Computed values

* Li2CaI4 (P-42m): GGA-PBEsol E_form -1.51 eV/atom
* ordered InSe0.25S0.75 (P1, triclinic), +1.5% biaxial strain in the (001) plane, other dimensions held: PBE+D3(BJ) hole effective mass (harmonic mean over directions) 0.323 m0, energy difference ΔE with respect to the unstrained lattice 2.604 meV atom⁻¹, ⟨σ_∥⟩ (tension positive) 1.176 GPa
* CaLi5 (P6/mmm): GGA-PBE DOS within ~0.2 eV of E_F 0.601 states/eV per atom
* Ti2YCsO6 (P4/mmm, tetragonal), at 5 GPa: GGA-PBE volume per atom 12.1 Å3/atom
* GeBiInSe4, nanosheet: HSE06@PBE EA 4.84 eV
* Pd4GeSi (P-6), -1% biaxial strain in the (0001) plane: GGA-PBEsol DOS within ~0.4 eV of E_F 0.213 states/eV per atom, energy difference ΔE with respect to the unstrained lattice 1.269 meV atom⁻¹, ⟨σ_∥⟩ (tension positive) -1.310 GPa
* AgLi3 (Fm-3m, cubic): PET-OMat-S (machine-learned potential) volume per atom 16.8 Å3/atom
* GeSi3O8 (C2), -1% biaxial strain in the (001) plane: r²SCAN hole effective mass (harmonic mean over directions) 2.429 m0
* ScAlN2 (P4/mmm), -0.8% biaxial strain in the (110) plane: MACE-MPA-0 (machine-learned potential) (remark: without LO-TO splitting) top zone-centre optical mode 571 cm⁻¹
* Co2Sr (Fd-3m, cubic): GGA-PBEsol volume per atom 16.4 Å3/atom
* Ti3TaSi4 (Pmmm, orthorhombic): GGA-PBEsol lattice parameter a 3.554 Å, b lattice parameter 4.316 Å, lattice parameter c 7.551 Å, ρ 6.262 g cm⁻³, mean nearest-neighbour distance 2.585 Å, shortest Ti–neighbor distance in the first coordination shell 2.566 Å
* Cu3Ir (R-3m, rhombohedral), on the lattice of IrCo3: GGA-PBEsol calculated electronic band gap 0.00 eV
* ordered Ge0.125Si0.875 (P-43m, cubic): GFN1-xTB (tight binding) (remark: without LO-TO splitting) top zone-centre optical mode 439 cm⁻¹
* CoI2 (cobalt(II) iodide) (R-3m, rhombohedral), at 3 GPa: LDA total magnetic moment per atom 0.33 μ_B/atom
* La2O2Te (I4/mmm): PET-OMat-S (machine-learned potential) volume per atom 22.6 Å3/atom [experiment: volume = 22.13 Å³/atom (diffraction)]
* Al3InP2As2 (Pm, monoclinic), +0.8% biaxial strain in the (001) plane: GGA-PBE d_max from Al to its first coordination shell 2.495 Å, out-of-plane strain ε_⊥ for the (001) orientation -0.410 %
* InAgCl4 (C2/m, monoclinic), +1.5% biaxial strain in the (100) plane: LDA volume per atom 23.6 Å3/atom
* Hf3Si3N8 (Pm), on the lattice of Ge3Si3N8: GLLB-SC hole effective mass (harmonic mean over directions) 0.872 m0
* As2TaNbO8 (Pm, monoclinic): HSE06@PBE calculated electronic band gap 3.29 eV
* cubic calcium zirconate (Pm-3m, cubic), on the lattice of SrZrO3: LDA (remark: doubtful) hole effective mass (harmonic mean over directions) 1.248 m0
* FeMg3Te4 (P-4m2, tetragonal), +1.2% biaxial strain in the (110) plane: LDA (remark: doubtful) DOS within ~0.4 eV of E_F 0.414 states/eV per atom
* Cu3Ni (Pmm2, orthorhombic): PET-OMat-S (machine-learned potential) E_form 0.02 eV/atom
* PbRbI2Br (Pmmm, orthorhombic), at 1.5 GPa, started as P21/m: r²SCAN ΔH relative to Pmmm -0.050 meV atom⁻¹
* W3HfSi3Ge (Pm, monoclinic): r²SCAN DOS within ~0.2 eV of E_F 0.388 states/eV per atom